crystal; space group; case; method; computed VBM–CBM gap [eV]; measured
Sr2Ir; -; (110) film, about 8 Å thick, with Rh for the outermost Ir; HISS; 0.00; -
RuIrCuAl; P4mm; (110) surface, 4.0 Å film; HISS+SOC; 0.00; -
Ga5 Rh2; C2/c, monoclinic; (001)-oriented surface, 3.6 Å thin film; DFT-HSE06; 0.00; -
Cd3 S1 Se2; Cc, monoclinic; -; HISS; 2.05; -
Ba1 O6 Rh1 Te1; P312, trigonal; (11-20)-oriented surface, 7.8 Å thin film; HISS; 0.00; -
ordered Mg0.5Cd0.5S; Pmc2_1, orthorhombic; (110)-oriented surface, 14.1 Å thin film; r²SCAN+rVV10; 2.67; -
Ag3Cu2; R-3m; (11-20) surface, 11.1 Å film; DFT-HSE06; 0.00; -
ordered ZrSe0.5Te1.5; P-3m1, trigonal; sheet, layer count 2; r²SCAN+SOC; 0.00; -
Co1 Cu6 Ni4 Ru1; Cm, monoclinic; -; DFT-HSE06; 0.00; -
LaVO4; I41/a; (001) surface, 8.9 Å film; DFT-r2SCAN; 3.32; bulk LaVO4 (monoclinic monazite, P21/c): band gap = 3.5 eV (powder)
LaBrI2; P21/m; (001) surface, 22.5 Å film; WC; 2.63; -
In2 Ni2 Sr1; C2/m, monoclinic; -; DFT-HSE06; 0.00; -
Ba1 O6 Sn1 Sr1 Ti1; F-43m, cubic; -; mBJ; 3.81; -
Nb2WSi2; P4/mbm; -; HSE12s; 0.00; -
O1 Sc6 Zr2; C2/m, monoclinic; (100)-oriented surface, 5.8 Å thin film; DFT (LDA); 0.00; -
Al6 Cu3 Ni1; P3m1, trigonal; (11-20)-oriented surface, 6.1 Å thin film; DFT-PBEsol; 0.00; -
Co3 Mn4 Ni1; P4/mmm, tetragonal; (110)-oriented surface, 8.0 Å thin film; DFT-HSE06; 0.00; -
Cd4 Pb1 Te5; Imm2, orthorhombic; (100)-oriented surface, 9.2 Å thin film; DFT-HSE06; 1.94; -
Ag3 Ga2; -; (0001) film, ~11 Å thick, outermost Ga replaced by In; DFT-HSE06; 0.00; -
Au1 Br1 Te2; P1, triclinic; -; r²SCAN+D3(BJ); 0.00; -
As1 O2; Pnma, orthorhombic; sheet, 1 monolayer; HSE06+D3; 5.54; -
Au1 Co1 Sn4; P4/mmm, tetragonal; (101)-oriented surface, 7.4 Å thin film; DFT-HSE06; 0.00; -
Al3 Ga1 Ge2 W3; C2, monoclinic; (001)-oriented surface, 6.7 Å thin film; DFT-HSE06; 0.00; -
Ir2 La1 Sc1 Ti1; I-4m2, tetragonal; (100)-oriented surface, 6.4 Å thin film; DFT-HSE06; 0.00; -